In the lab, unstrained SbBr3 (P212121) shows a volume of 34.39 Å³/atom (diffraction). PBE+D3(BJ) gives SbBr3 [C2/m] (-1.6% uniaxial strain along [100]) a V/N of 33.6 Å³/atom. As measured, unstrained NaCuHfSe3 (Pnma) has a volume of 22.00 Å³/atom (diffraction). PBEsol predicts that sodium copper hafnium selenide (NaCuHfSe3) [Pnma] (+1.2% uniaxial strain along [001]) has a V/N of 21.7 Å³/atom. PBEsol gives RuPdGe [P4/nmm] a crystal density of 10.31 g/cm³, a mean distance to the closest neighbouring atom of 2.453 Å, an a of 3.802 Å, a c-axis lattice parameter of 6.238 Å and a ⟨dNN⟩ (Ru site, 12-fold coordination) of 2.695 Å. PBE gives MoCo2Al [P4/mmm] (remark: doubtful) a largest atomic spin magnetic moment of 0.907 μB. PBE predicts that Zr3Si3P8 [P-6] (at 5 GPa) has a near-Fermi-level density of states (DOS, window half-width ≈ 0.4 eV) of 0.364 states/eV per atom. rSCAN gives the Pd-Co-Sn compound Pd2Co7Sn3 [P3m1] (remark: doubtful: it includes the strain energy of another functional's geometry) a ΔHf of 0.04 eV per atom. GFN1-xTB (tight binding) predicts that WMoS2Se2 [Pm] has a directionally averaged hole effective mass (harmonic mean) of 0.977 mₑ, a modulus of rigidity (Hill average) of 33.94 GPa, a modulus of elasticity (Hill average) of 84.20 GPa and an isotropic Poisson ratio (VRH) of 0.240. HSE06@PBE gives CdInGaO4 [Imma] (-2.25% biaxial strain in the (100) plane) a calculated VBM–CBM gap of 2.50 eV.